Computed values

Calculations on Hg<sub>2</sub>GeF<sub>6</sub> (R3m) with r²SCAN+rVV10 yield a volume per atom of 19.2 A^3/atom.
Calculations on SrAgO2 (C2/m) with HSE06 yield a volume per atom of 15.5 A^3/atom.
With r²SCAN+D3, we obtain for Sb2TeSe2 (R-3m) a volume per atom of 28.9 A^3/atom. Measurements on Sb2TeSe2 (R3m) find a volume of 28.79 Å³/atom (diffraction).
Calculations on CaAu<sub>6</sub>Bi<sub>2</sub> (P3m1) with r²SCAN yield a volume per atom of 21.4 A^3/atom.
With r²SCAN+rVV10, we obtain for ZnAlSbTe (Pmm2) a volume per atom of 28.7 A^3/atom.
Calculations on SrCaZn<sub>3</sub> (Cmcm) with r²SCAN+rVV10 yield a volume per atom of 25.1 A^3/atom.
Calculations on NdBi<sub>3</sub>O<sub>4</sub>Cl<sub>4</sub> (Pmm2) with r²SCAN yield a volume per atom of 19.0 A^3/atom.
Calculations on 1T-TaSe<sub>2</sub> (P-3m1) with r²SCAN+rVV10 yield a volume per atom of 22.1 A^3/atom. In the lab, TaSe2 (P63/mmc) shows a volume of 21.58 Å³/atom (diffraction).
Calculations on Zr3Te2 (I4/mmm) with r²SCAN yield a volume per atom of 26.6 A^3/atom.
Calculations on Ca<sub>2</sub>In<sub>2</sub>O<sub>5</sub> (Pnma) with r²SCAN yield a volume per atom of 14.2 A^3/atom.
Calculations on Ag<sub>2</sub>BeSiSe<sub>4</sub> (I-4) with HSE06 yield a volume per atom of 22.4 A^3/atom.
With r²SCAN, we obtain for Cu<sub>3</sub>AsSe<sub>3</sub>S (Cm) a volume per atom of 20.5 A^3/atom.
With r²SCAN, we obtain for ZnAlON (Pmc2<sub>1</sub>) a volume per atom of 11.0 A^3/atom.
With r²SCAN, we obtain for half-Heusler ScNiSb (F-43m) a volume per atom of 18.7 A^3/atom.
With r²SCAN, we obtain for BaGd<sub>2</sub>Se<sub>4</sub> (Pnma) a volume per atom of 29.8 A^3/atom.
With r²SCAN, we obtain for Pt<sub>5</sub>Ge (C2/m) a volume per atom of 15.3 A^3/atom.
Calculations on Na<sub>3</sub>AlAs<sub>2</sub> (Ibam) with r²SCAN yield a volume per atom of 24.1 A^3/atom.
Calculations on Sc<sub>2</sub>BiTe (Pbcm) with r²SCAN+rVV10 yield a volume per atom of 26.4 A^3/atom.
Calculations on Zr4InN (P2/m) with r²SCAN yield a volume per atom of 19.6 A^3/atom.
Calculations on Sc2IrIn (Fm-3m) with r²SCAN yield a volume per atom of 19.1 A^3/atom.
With r²SCAN, we obtain for Sm<sub>11</sub>Ni<sub>4</sub>In<sub>9</sub> (Cmmm) a volume per atom of 24.8 A^3/atom.
Calculations on Sc3BO6 (Pnma) with r²SCAN yield a volume per atom of 10.8 A^3/atom.
Calculations on LiBS3 (P21/c) with r²SCAN+rVV10 yield a volume per atom of 18.0 A^3/atom.
With r²SCAN, we obtain for D023 Pd<sub>3</sub>In a volume per atom of 16.0 A^3/atom.